Simulation summary

## WZ InAs, (0001) plane strained biaxially by -3%
revPBE results
volume per atom: 29 A^3/atom
experimental value: unstrained InAs (F-43m): volume = 27.79 Å³/atom (diffraction)

## IrCu5 (C2/m)
SevenNet-0 (machine-learned potential) results
volume per atom: 12 A^3/atom

## Bi2SbS3 (P-3m1), at 2 gigapascals
GGA-PBE results
volume per atom: 24 A^3/atom

## SnZnO2 (P4mm)
SevenNet-l3i5+D3(BJ) (machine-learned potential) results
volume per atom: 16 A^3/atom

## Mg2CdHgTe4 (Cm)
RPBE results
volume per atom: 37 A^3/atom

## ordered Al0.75In0.25P (P-43m)
SevenNet-l3i5 (machine-learned potential) results
volume per atom: 22 A^3/atom

## SnO2 (P3221), at 16 GPa
r²SCAN results
volume per atom: 11 A^3/atom
experimental value: SnO2 (P42/mnm) at ambient pressure: volume = 11.92 Å³/atom (diffraction)

## wurtzite InSb (P63mc)
GGA-PBE results
volume per atom: 36 A^3/atom
experimental value: InSb (F-43m): volume = 34.12 Å³/atom (diffraction)

## ordered Sn0.3Ge0.4Si0.3 (Cm), (001) plane strained biaxially by -1%
r²SCAN results
volume per atom: 25 A^3/atom

## Ba2AsTaO6 (Fm-3m)
LDA results
volume per atom: 14 A^3/atom

## Sr2TiSnO6 (C2/m)
GGA-PBE results
volume per atom: 13 A^3/atom

## GeWO5 (Pmma), +0.5% strain applied along the [100] axis
LDA results
volume per atom: 11 A^3/atom